Calculated properties

formula  method  average volume per atom [Å³/atom]  measured
tetragonal β-Bi2O3  r2SCAN meta-GGA  17.3  volume = 16.88 Å³/atom (diffraction)